| crystal | symmetry | case | theory | remark | result | observed |
|---|---|---|---|---|---|---|
| CdScAu2Si2 | P-6m2 | - | r2SCAN | - | density of states within about 0.2 eV of the Fermi level 0.303 states/eV per atom | - |
| Cd2HgZn3Se6 | P3m1 | - | optB86b-vdW | - | volume 26.1 Å³ per atom | - |
| HfSeH2 | R-3m | biaxially strained by -2% in the (0001) plane | DD-r2SCANH | - | theoretical smallest direct gap 1.701 eV | - |
| CdLa2PbO6 | R3 | - | PBEsol | - | static dielectric constant 19.4 | - |
| NbNiGe | I4/mmm | - | PET-OMat-S (machine-learned potential) | - | bulk modulus 178 GPa | - |
| VCuGa2 | P4/mmm | - | r2SCAN | - | volume 13.3 Å³ per atom | - |
| GaAl2Sb3 | P3m1 | - | PET-OMAD-S (machine-learned potential) | - | volume 28.9 Å³ per atom | - |
| TiZrGe | P4/nmm | - | PBEsol | - | shear modulus (Hill average) 41.41 GPa; Young's modulus (Hill average) 111.4 GPa; elastic constant C11 139.6 GPa; elastic constant C12 123.6 GPa; elastic constant C13 72.06 GPa; elastic constant C33 278.6 GPa | - |
| Al3PAsSb | Cm | - | PBEsol | doubtful | static dielectric constant 12.1 | - |
| orthorhombic perovskite BaTiO3 | - | applied [010]–[001] shear of +4.5% | RS-DDH | doubtful: the cell may not be fully relaxed | theoretical smallest direct gap 4.132 eV | unstrained BaTiO3 (P4mm): smallest direct gap 3.05 eV (298 K, optical absorption) |
| LaSnP2 | P4/mmm | - | HLE17 | - | theoretical band gap 0.00 eV | - |
| MoAgPt | I4mm | on the lattice of MoRhPt | OFR2 | - | density of states within about 0.2 eV of the Fermi level 0.510 states/eV per atom; mean Fermi velocity 5.639 10⁵ m/s | - |
| Mo2IrRh | P4/mmm | biaxially strained by +2.4% in the (001) plane | r2SCAN-L | - | density of states within about 0.2 eV of the Fermi level 0.548 states/eV per atom; mean Fermi velocity 6.538 10⁵ m/s; energy relative to the unstrained cell 24.06 meV/atom; mean in-plane stress, positive in tension 11.23 GPa | - |
| CoPtSi2 | Pmn21 | - | r2SCAN | - | resistivity at 300 K 23.2 μΩ cm | - |
| TlSe-type InGaTe2 | I4/mcm | -1% biaxial strain in the (110) plane | HSE06 | - | energy relative to the unstrained cell 1.213 meV/atom; mean in-plane stress, positive in tension -0.560 GPa | - |
| RbY2InS4 | P-6m2 | biaxially strained by -1% in the (11-20) plane | HSE06 | - | theoretical smallest direct gap 3.044 eV | - |
| Sr2InO3Cl | P4/nmm | - | vdW-DF-C09 | - | hole mass (harmonic mean over directions) 0.862 m_e | - |
| ZnMg3SeTeS2 | Pmm2 | - | r2SCAN+D4 | - | highest zone-centre vibration of the computed cell 334.9 cm⁻¹; energy of mixing from ZnMg3SeTe3 and ZnMg3SeS3 in the Pmm2 structure 39.13 meV/atom | - |
| OsAlCl6 | R-3m | - | PBEsol+SOC | not the ground state | largest spin moment on one atom 0.624 μB; largest orbital moment on one atom, in size 0.664 μB | - |
| BaSr2Sc3Sn3H3 | R32 | - | PBEsol | - | volume 23.2 Å³ per atom | - |
| wurtzite InP | P63mc | +1% uniaxial strain along [1-100] | r2SCAN | - | energy relative to the unstrained cell 0.751 meV/atom; uniaxial stress, positive in tension 0.954 GPa | - |
| AlTiPt6 | P4/mmm | keeping the MgTiPt6 lattice | HSE06 | - | theoretical band gap 0.00 eV | - |
| ScZrTi2P2 | I4mm | - | LDA | - | formation energy -1.30 eV per atom | - |
| AlSiO3 | P-31m | - | PBEsol | - | mean electron effective mass 1.19 electron masses | - |
| GeSi8C | R3m | biaxially strained by +0.5% in the (10-10) plane | TM | - | theoretical band gap 0.00 eV | - |
| rock-salt TaC | Fm-3m | +3% uniaxial strain along [110] | r2SCAN | - | density 14.22 g/cm³; mean distance to the nearest neighbour 2.222 Å; shortest distance from C to its first shell of neighbours 2.222 Å; longest distance from C to its first shell of neighbours 2.253 Å; mean transverse strain -0.752 % | unstrained TaC (cubic, Fm-3m): density 14.5 g/cm³ (293 K) |
| Sr2MgZnN | P4/mmm | - | MACE-MPA-0 (machine-learned potential) | without LO-TO splitting | highest zone-center phonon frequency 436 cm⁻¹ | - |
| Te | P3121 | +0.5% uniaxial strain along [0001] | r2SCAN | without LO-TO splitting | highest zone-center phonon frequency 143 cm⁻¹ | unstrained Te (P3221): highest zone-centre phonon 142 cm⁻¹ (Raman) |
| K2CdGeTe4 | I-4 | - | DD-RSH-CAM | - | theoretical smallest direct gap 2.353 eV | - |
| Sn6S2Se3Te | P2/m | keeping the Pb6S2Se3Te lattice | r2SCAN | - | mean distance to the nearest neighbour 3.048 Å; mean distance from the Sn site to its 6 nearest neighbours 3.086 Å | - |
| InGeSbI6 | P312 | - | PBEsol | - | theoretical band gap 0.71 eV | - |
| BaAs2O4 | R-3m | - | GW (G0W0@r2SCAN) | doubtful: differences from other cells or methods may come from unequal k-meshes, smearings or other settings | theoretical band gap 3.24 eV | - |